Calculated properties

r2SCAN predicts that Al$_8$N$_2$P$_4$SbAs (space group Fmm2) has an energy of mixing from Al4NP2Sb and Al4NP2As in the Pmm2 structure of 5.684 meV/atom. HSE06 gives the (010) surface of Ge5Si3C2 (space group Imm2) (5.4 Å film) (remark: doubtful: it includes the strain energy of another functional's geometry) a surface energy of 1.02 J/m2. EAM (force field) gives Ta$_5$Pd (space group P$\bar{1}$) a volume of 17.9 Å³/atom. r²SCAN+D4 gives Hg at the Zn position (Hg$_{Zn}$) in ZnBF$_5$ (space group C2/c) (1/4 substitution) a calculated widest gap near the Fermi level of 4.594 eV and a calculated gap between filled and empty levels of 4.594 eV. PBEsol gives a slab cut parallel to the (100) plane of Pd$_4$Au$_4$Bi (around 9 Å in thickness, indices relative to the ordered structure's axes) a lattice constant a of 3.967 Å, a lattice constant b of 8.699 Å, a mean distance to the nearest neighbour of 2.769 Å and a height between the outermost atoms of 6.990 Å. PBEsol gives ScFe$_2$CP (space group Cmcm) a volume of 11.4 Å³/atom. PBEsol predicts that a neutral P vacancy (site 2 of 4) in InGa5P6 (space group Pmm2) (24-atom cell, from the pure elements) (remark: doubtful) has a defect formation energy of 3.24 eV. HSEsol gives Al4AsSb3 (space group P3m1) a calculated band gap of 0.92 eV. PBEsol+D3 gives a free-standing 2D crystal of GeP (germanium monophosphide) (space group R3m) (1L) a calculated band gap of 1.41 eV. As measured, bulk GeP (C2/m) has a band gap of 0.9 eV. rVV10 gives NiCO$_5$ (space group P1) (remark: doubtful: the run may have ended in a false, metastable or unconverged electronic or spin state) an energy of formation of -0.80 eV/atom. DSH predicts that a neutral Al vacancy (site 4 of 4) in InGa2Al4N7 (space group R3m) (42-atom cell) (remark: doubtful) has a calculated widest gap near the Fermi level of 0.898 eV. PBEsol predicts that Ni$_2$CuAl$_3$ (space group P2$_1$/m) has a density of states within about 0.4 eV of the Fermi level of 0.295 states/eV per atom. r2SCAN gives a neutral Mo vacancy defect (v$_{Mo}$) (site 1 of 2) in a sheet of TaMo$_2$S$_6$ (27-atom supercell, elemental reference states) a defect formation energy of 6.82 eV. r2SCAN predicts that Y$_3$CuGa$_2$Al$_3$ (space group P$\bar{6}$2m) has an energy of formation of -0.68 eV/atom. r²SCAN+D3(BJ) predicts that O at the C position (O$_{C}$) (site 2 of 2) in Ta$_4$AlC$_3$ MAX phase (O doping level: 4.17%) has a density of states within about 0.4 eV of the Fermi level of 0.316 states/eV per atom. HISS predicts that a slab cut parallel to the (0001) plane of BaPb$_3$ (~14 Å thick, outermost Pb replaced by In) has a density of states within about 0.2 eV of the Fermi level of 0.668 states/eV per atom. r2SCAN predicts that a Co$_2$Pt$_6$Ni(0 1 0) slab (space group Fmmm) (5.6 Å thick) has a surface energy of 1.68 J/m2. MACE-MPA-0 (machine-learned potential) predicts that BaPbSrCaTe$_4$ (space group P2/m) has a transverse speed of sound in a polycrystal of 1.966 km/s and an elastic Debye temperature of 193.9 K. HSE06+D3 predicts that a free-standing 2D crystal of WMoS$_3$Te (space group Pm) (1L) has a calculated band gap of 1.98 eV. PBEsol predicts that BaCaLa (space group P4/nmm) has a lowest optical phonon at the zone centre (negative if imaginary) of 28.70 cm⁻¹. r2SCAN predicts that Co$_4$ZnGa$_3$ (space group P4/mmm) has a density of states within about 0.4 eV of the Fermi level of 0.437 states/eV per atom. HSE06+D3(BJ) predicts that Se at the Te position (Se$_{Te}$) (site 1 of 2) in Sn$_2$S$_3$Te (space group P1) (1/4 substitution) has a substitution energy of -0.63 eV. r2SCAN gives Hf at the Ta position (Hf$_{Ta}$) (next to 5 Ru and 3 Ta) in Ta$_2$Ru (space group P$\bar{3}$m1) (1/24 substitution) a density of states within about 0.4 eV of the Fermi level of 0.432 states/eV per atom. r2SCAN predicts that Sb2TaVO8 (space group Cm) has a density of 6.396 g/cm³, a mean distance to the nearest neighbour of 1.909 Å, a lattice constant a of 14.25 Å, a lattice constant b of 3.866 Å, a lattice constant c of 5.700 Å and a β of the conventional cell of 93.77 °. EAM (force field) gives the (11-20) surface of Fe5Pt (space group R-3m) (7.7 Å film) (remark: not the ground state) a surface energy of -0.07 J/m2. HSE06+D3(BJ) predicts that a neutral Te antisite on the Se site (Te$_{Se}$) (site 4 of 9) in HfPt$_4$Se$_9$Te (space group P3m1) (45-atom supercell, elemental reference states) (remark: doubtful: it includes the strain energy of another functional's geometry) has a defect formation energy of -0.03 eV. r2SCAN predicts that Y2Ga4ScAlN8 (space group Amm2) has an onset of strong absorption (10 per μm) of 3.494 eV, a reflectance at 589 nm of 20.28 %, a refractive index at 589 nm of 2.639, an extinction coefficient at 589 nm of 0.000, a refractive index at 193 nm of 2.307 and an extinction coefficient at 193 nm of 1.738. r2SCAN predicts that a neutral Al-on-Y antisite (next to 1 Al and 7 Zn) in Y6Zn5Al (space group Cmmm) (36-atom cell) has a mean outward shift of the defect site's first shell of neighbours of -0.106 Å and a largest shift of a host atom of 0.197 Å. r2SCAN predicts that CsVMo$_2$O$_8$ (space group P$\bar{3}$m1) has a lattice constant a of 5.703 Å, a lattice constant c of 8.006 Å, a density of 3.709 g/cm³, a mean distance to the nearest neighbour of 1.904 Å and a shortest distance between two atoms of 1.726 Å. When CsVMo2O8 (P-3m1) is measured, a = 5.662, c = 7.976 Å (diffraction). BLYP gives Mn$_4$CoNi$_3$ (space group Fmm2) (remark: not the ground state; doubtful: it includes the strain energy of another functional's geometry) an energy of mixing from MnCo and MnNi in the Pmma structure of 10.17 meV/atom. r2SCAN predicts that CsRbHCl (space group R3m) has a calculated smallest direct gap of 3.893 eV. HSEsol gives a TiPt$_2$CuAl$_2$(1 1 0) slab (space group P2/m) (7.5 Å thick) (remark: doubtful: it includes the strain energy of another functional's geometry) a surface energy of 1.35 J/m2.